With r²SCAN, we obtain for HfMnSi (Pnma) an energy of formation of -0.73 eV per atom.
Calculations on MnRu$_{3}$Si$_{8}$ (P4/mmm) with r²SCAN yield an energy of formation of -0.35 eV per atom.
With r2SCAN+rVV10, we obtain for SiAs$_{4}$Se$_{8}$ (F$\bar{4}$3m) an energy of formation of -0.17 eV per atom.
Calculations on YCu2Ge2 (I4/mmm) with r²SCAN yield an energy of formation of -0.55 eV per atom.
With r2SCAN+rVV10, we obtain for Cs$_{2}$AgNbS$_{4}$ (Fddd) an energy of formation of -1.23 eV per atom.
Calculations on SmNpO$_{4}$ (Fddd) with r²SCAN yield an energy of formation of -3.61 eV per atom.
With r²SCAN, we obtain for Ti6Co7Al16 (Fm-3m) an energy of formation of -0.49 eV per atom.
Calculations on Pr$_{2}$Pd$_{3}$P$_{4}$ (C222) with r²SCAN yield an energy of formation of -1.09 eV per atom.
Calculations on Ti2VO5 (C2/c) with HSE06 yield an energy of formation of -3.05 eV per atom.
With PBEsol, we obtain for Cr$_{3}$Si (Pm$\bar{3}$n) an energy of formation of -0.40 eV per atom. Experiment gives Cr3Si (Pm-3n) a formation enthalpy of -33 kcal/mol (298 K).
Calculations on Mn$_{7}$Fe (Fm$\bar{3}$m) with r²SCAN yield an energy of formation of 0.06 eV per atom.
Calculations on α-AlF$_{3}$ with r²SCAN yield an energy of formation of -3.87 eV per atom. In experiments on it, the formation enthalpy is -1504 kJ/mol (298 K).
With r²SCAN, we obtain for CsTlSe$_{2}$ (C2/c) an energy of formation of -0.80 eV per atom.
With r²SCAN, we obtain for Ru2MoGa (Fm-3m) an energy of formation of -0.17 eV per atom.
Calculations on YPd$_{4}$Au$_{3}$ (Pmma) with r²SCAN yield an energy of formation of -0.50 eV per atom.
Calculations on PbB$_{2}$Se$_{4}$ (P2$_{1}$/c) with HSE06+D3 yield an energy of formation of -0.31 eV per atom.
Calculations on KBaCu (P-3m1) with r²SCAN yield an energy of formation of -0.02 eV per atom.
Calculations on orthorhombic BiF$_{3}$ with r²SCAN yield an energy of formation of -2.61 eV per atom. As measured, it has a formation enthalpy of -899.6 kJ/mol (solution calorimetry).
With r²SCAN, we obtain for Zr3TiO8 (I-42m) an energy of formation of -3.62 eV per atom.
Calculations on PbSiO$_{4}$ (I$\bar{4}$) with r²SCAN yield an energy of formation of -1.77 eV per atom.
Calculations on CsCdBr3 (P63/mmc) with r2SCAN+U yield an energy of formation of -1.50 eV per atom. In the lab, CsCdBr3 (P63/mmc) shows a formation enthalpy of -743 kJ/mol (powder, 298.1 K, solution calorimetry).
Calculations on NaGeSbO5 (C2/c) with r²SCAN yield an energy of formation of -1.82 eV per atom.
Calculations on LaMg$_{2}$Ni$_{9}$ (R$\bar{3}$m) with r²SCAN yield an energy of formation of -0.19 eV per atom.
Calculations on HoMn$_{6}$Sn$_{6}$ (P6/mmm) with r²SCAN yield an energy of formation of -0.19 eV per atom.
Calculations on Hf$_{2}$Pt$_{3}$Cu (P4mm) with r²SCAN yield an energy of formation of -1.02 eV per atom.
Calculations on Rb$_{2}$LiAlH$_{6}$ (P$\bar{3}$m1) with r²SCAN yield an energy of formation of -0.36 eV per atom.
With HSE06, we obtain for Cu2MgSiTe3S (Cm) an energy of formation of -0.50 eV per atom.
With r²SCAN, we obtain for cubic CaNbO$_{3}$ an energy of formation of -2.97 eV per atom.
With r²SCAN, we obtain for Hf3GeO8 (I-42m) an energy of formation of -3.30 eV per atom.
With r2SCAN+rVV10, we obtain for La$_{2}$SnSe$_{5}$ (Pbam) an energy of formation of -1.67 eV per atom.
Calculations on Zr3GaO (Cmcm) with r²SCAN yield an energy of formation of -1.51 eV per atom.
Calculations on SrAl2Ge2O8 (P-3) with r²SCAN yield an energy of formation of -2.67 eV per atom.